{"compound": "KTlGa2Cl8", "space_group": "R-3", "method": "HSE06", "calculated minimum direct band gap [eV]": 6.28, "calculated E_g (with SOC) [eV]": 5.93, "calculated smallest direct gap including spin–orbit coupling (SOC) [eV]": 6.00}
{"compound": "monoclinic LaSrBr5", "space_group": "P2_1/m, no. 11", "method": "HSE06", "calculated minimum direct band gap [eV]": 4.09, "calculated E_g (with SOC) [eV]": 4.00}
{"compound": "Tl2VCl3F", "space_group": "Immm", "method": "HSE06", "calculated minimum direct band gap [eV]": 2.20, "calculated E_g (with SOC) [eV]": 1.94}
{"compound": "triclinic C11H9NO2Se", "space_group": "P-1, no. 2", "method": "HSE06", "calculated minimum direct band gap [eV]": 4.91, "calculated E_g (with SOC) [eV]": 4.85}
{"compound": "monoclinic ScPb2NaCl8", "space_group": "P2/m, no. 10", "method": "r2SCAN+rVV10", "calculated minimum direct band gap [eV]": 3.39, "calculated E_g (with SOC) [eV]": 3.13}
{"compound": "CaTc2F11", "space_group": "I4/mcm", "method": "HSE06", "calculated minimum direct band gap [eV]": 0.61}
{"compound": "apatite-type Sr5HP3O12", "method": "HSE06", "calculated minimum direct band gap [eV]": 5.80, "calculated E_g (with SOC) [eV]": 5.73}
{"compound": "monoclinic AgYSrTe3", "space_group": "P2_1/m, no. 11", "method": "HSE06", "calculated minimum direct band gap [eV]": 1.30, "calculated E_g (with SOC) [eV]": 1.04, "calculated smallest direct gap including spin–orbit coupling (SOC) [eV]": 1.11}
{"compound": "rhombohedral BiGdTe3", "space_group": "R3m, no. 160", "method": "HSE06", "calculated minimum direct band gap [eV]": 1.42}
{"compound": "Ni3CoF8", "space_group": "C222", "method": "r2SCAN+U", "calculated minimum direct band gap [eV]": 3.99}
{"compound": "monoclinic LiSbBr6", "space_group": "C2/m, no. 12", "method": "HSE06", "calculated minimum direct band gap [eV]": 1.62, "calculated E_g (with SOC) [eV]": 1.54, "calculated smallest direct gap including spin–orbit coupling (SOC) [eV]": 1.57}
{"compound": "orthorhombic Li2CrO4·2H2O", "space_group": "P2_12_12_1, no. 19", "method": "r2SCAN", "calculated minimum direct band gap [eV]": 3.35}
{"compound": "rhombohedral W2ZnLa2Ba2O12", "space_group": "R-3, no. 148", "method": "HSE06", "calculated minimum direct band gap [eV]": 4.75, "calculated E_g (with SOC) [eV]": 4.70, "calculated smallest direct gap including spin–orbit coupling (SOC) [eV]": 4.70, "experiment": "band gap 3.75 eV (powder, diffuse reflectance)"}
{"compound": "orthorhombic K3HCl2", "space_group": "Immm, no. 71", "method": "HSE06", "calculated minimum direct band gap [eV]": 5.49, "calculated E_g (with SOC) [eV]": 5.21}
{"compound": "MgZnO2", "space_group": "R-3m", "method": "GW (G0W0@r2SCAN)", "calculated minimum direct band gap [eV]": 5.71, "quasiparticle weight at the valence band maximum": 0.79, "CBM quasiparticle weight Z": 0.84, "calculated E_g (with SOC) [eV]": 5.27, "calculated smallest direct gap including spin–orbit coupling (SOC) [eV]": 5.70, "experiment": "MgZnO2 (alloy, P63mc): band gap 4.5 eV (film)"}
{"compound": "monoclinic AgSb2O6", "space_group": "C2/m, no. 12", "method": "r2SCAN", "calculated minimum direct band gap [eV]": 0.52, "calculated E_g (with SOC) [eV]": 0.20}
{"compound": "monoclinic HfPm2Cs2Te6", "space_group": "C2/m, no. 12", "method": "HSE06", "remark": "4f levels left out", "calculated minimum direct band gap [eV]": 2.14, "calculated E_g (with SOC) [eV]": 1.21, "calculated smallest direct gap including spin–orbit coupling (SOC) [eV]": 1.79}
{"compound": "RbKCaCl4", "space_group": "I4mm", "method": "HSE06", "calculated minimum direct band gap [eV]": 6.34, "calculated E_g (with SOC) [eV]": 6.21}
{"compound": "monoclinic KSbCl6", "space_group": "C2/c, no. 15", "method": "HSE06", "calculated minimum direct band gap [eV]": 3.30, "calculated E_g (with SOC) [eV]": 3.28, "calculated smallest direct gap including spin–orbit coupling (SOC) [eV]": 3.30}
{"compound": "orthorhombic BeSiN2", "method": "GW (G0W0@r2SCAN)", "calculated minimum direct band gap [eV]": 7.59, "quasiparticle weight at the valence band maximum": 0.82, "CBM quasiparticle weight Z": 0.85}
{"compound": "triclinic KBiI3O10H", "space_group": "P-1, no. 2", "method": "HSE06", "calculated minimum direct band gap [eV]": 4.43, "calculated E_g (with SOC) [eV]": 4.05, "calculated smallest direct gap including spin–orbit coupling (SOC) [eV]": 4.08}
{"compound": "triclinic VSn2CsF8", "space_group": "P-1, no. 2", "method": "r2SCAN+U", "calculated minimum direct band gap [eV]": 1.83, "calculated E_g (with SOC) [eV]": 1.82}
{"compound": "rhombohedral Sr6YGaB6O18", "space_group": "R-3, no. 148", "method": "GW (G0W0@r2SCAN)", "calculated minimum direct band gap [eV]": 7.73, "quasiparticle weight at the valence band maximum": 0.80, "CBM quasiparticle weight Z": 0.86, "calculated E_g (with SOC) [eV]": 7.65, "calculated smallest direct gap including spin–orbit coupling (SOC) [eV]": 7.73}
{"compound": "monoclinic Pd2SrS4", "space_group": "P2_1/m, no. 11", "method": "HSE06", "calculated minimum direct band gap [eV]": 1.95, "calculated E_g (with SOC) [eV]": 1.72}
{"compound": "orthorhombic VZrO2Cl2", "space_group": "Pmm2, no. 25", "method": "HSE06", "calculated minimum direct band gap [eV]": 2.15}
{"compound": "monoclinic Ag3IF2", "space_group": "C2/m, no. 12", "method": "HSE06", "calculated minimum direct band gap [eV]": 2.13, "calculated E_g (with SOC) [eV]": 1.99, "calculated smallest direct gap including spin–orbit coupling (SOC) [eV]": 1.99}
{"compound": "orthorhombic RbGeI3", "space_group": "Pnma, no. 62", "method": "HSE06", "calculated minimum direct band gap [eV]": 2.85, "calculated E_g (with SOC) [eV]": 2.60, "calculated smallest direct gap including spin–orbit coupling (SOC) [eV]": 2.69}
{"compound": "C10H14N8O5", "space_group": "Pmmn", "method": "HSE06", "calculated minimum direct band gap [eV]": 6.36, "calculated E_g (with SOC) [eV]": 6.35}
{"compound": "tetragonal GaHg2AgTe4", "space_group": "I-42m, no. 121", "method": "HSE06", "calculated minimum direct band gap [eV]": 0.61, "calculated E_g (with SOC) [eV]": 0.33, "calculated smallest direct gap including spin–orbit coupling (SOC) [eV]": 0.33}
{"compound": "triclinic ScCuRbBr6", "space_group": "P1, no. 1", "method": "HSE06", "calculated minimum direct band gap [eV]": 2.10}
{"compound": "orthorhombic Ga2SrSe4", "space_group": "Cccm, no. 66", "method": "GW (G0W0@r2SCAN)", "calculated minimum direct band gap [eV]": 3.44, "quasiparticle weight at the valence band maximum": 0.78, "CBM quasiparticle weight Z": 0.80, "calculated E_g (with SOC) [eV]": 3.31, "calculated smallest direct gap including spin–orbit coupling (SOC) [eV]": 3.42}
{"compound": "monoclinic ZnBiO2I", "space_group": "P2_1/m, no. 11", "method": "r2SCAN+rVV10", "calculated minimum direct band gap [eV]": 2.95, "calculated E_g (with SOC) [eV]": 2.24}